First-principles data

rhombohedral Cd4MnSe5 (R3m, no. 160), pressure: 4 GPa / PBEsol / change in volume -6.364 %
rhombohedral V2CO (R-3m, no. 166), biaxially strained by -3% in the (0001) plane / SevenNet-l3i5 (machine-learned potential) / energy relative to the unstrained cell 18.72 meV/atom / mean in-plane stress, positive in tension -11.35 GPa
Mo3InTe3 (P63/m) / LDA / volume 23.8 Å³/atom
rock salt SnSe (Fm-3m, no. 225) / PBEsol / volume 26.3 Å³/atom; vs lab value: volume = 27.27 Å³/atom (diffraction)